Simulation summary

Compound & Symmetry & System & Functional & Remark & Calculated energy gap [eV] & experimental value \\
\hline
C2H6Hg2O6S2 & C2/c & at 1.5 GPa & HSEsol+SOC & - & 4.30 & - \\
Al$_{4}$AsAu$_{3}$BaSr & #25 & - & r2SCAN+SOC & - & 0.00 & - \\
BeSe$_{4}$TeZn$_{4}$ & #160 & - & HSE06 & - & 2.26 & - \\
O$_{4}$PtSn & #10 & - & QSGW & - & 2.18 & - \\
InN & #194 & - & HSE06 & - & 0.33 & InN (wurtzite, P63mc): band gap = 0.7 eV (298 K, approximate) \\
FeLa$_{2}$LiO$_{6}$ & #148 & - & HSE06 & not the ground state; doubtful: two programs disagree under PBEsol & 2.66 & - \\
Hg$_{2}$MgTe$_{6}$Zn$_{3}$ & #156 & -2.4% biaxial strain in the (10-10) plane & HSE06 & - & 1.14 & - \\
Mg4ZnSeTe4 & Cm & - & revM06 & - & 4.35 & - \\
BrCd$_{2}$Cl$_{3}$O$_{4}$Pb$_{4}$ & #1 & -1.5% biaxial strain in the (010) plane & vdW-DF3-opt2 & - & 2.30 & - \\
Al$_{2}$MgO$_{6}$Sn & #164 & at 6 GPa & r²SCAN & - & 0.76 & - \\
Mg$_{5}$Zr$_{4}$ & #139 & -1% biaxial strain in the (110) plane & TASK & - & 0.00 & - \\
O$_{3}$TiZn & #140 & - & GLLB-SC & - & 3.38 & O3TiZn (R-3): band gap = 3.1 eV \\
BO$_{2}$SeY & #36 & -1.2% uniaxial strain along [010] & SG4 & - & 2.28 & unstrained BO2SeY (Cmc21): band gap = 3.45 eV (optical) \\
SSeZr$_{2}$ & #164 & - & HSE06 & - & 0.00 & - \\
Cu$_{2}$La$_{3}$ & #139 & - & r²SCAN & - & 0.00 & - \\
Sc$_{2}$SeTe$_{2}$ & #166 & - & HSE06 & - & 0.84 & - \\
Cu$_{2}$S$_{2}$Se$_{2}$SiZn & #42 & at 8 GPa & GW (G₀W₀@HSE06) & - & 2.44 & - \\
PdPt$_{7}$ & #225 & +0.75% biaxial strain in the (001) plane & HSE06 & - & 0.00 & - \\
CrTa$_{7}$ & #139 & on the lattice of V7Cr & HSE06 & - & 0.00 & - \\
cubic Al$_{3}$Pu & - & - & mBEEF & - & 0.00 & - \\
AuIn$_{5}$Sc & #123 & -3% uniaxial strain along [001] & HSE06 & - & 0.00 & - \\
HfSe$_{8}$SnTa$_{2}$ & #10 & - & rev-vdW-DF2 & - & 0.00 & - \\
C$_{10}$H$_{12}$P$_{2}$O$_{4}$ & #2 & - & rVV10 & - & 3.51 & - \\
Mn$_{2}$Pb$_{3}$Sn & #42 & +2.4% biaxial strain in the (001) plane & PBEsol & - & 0.00 & - \\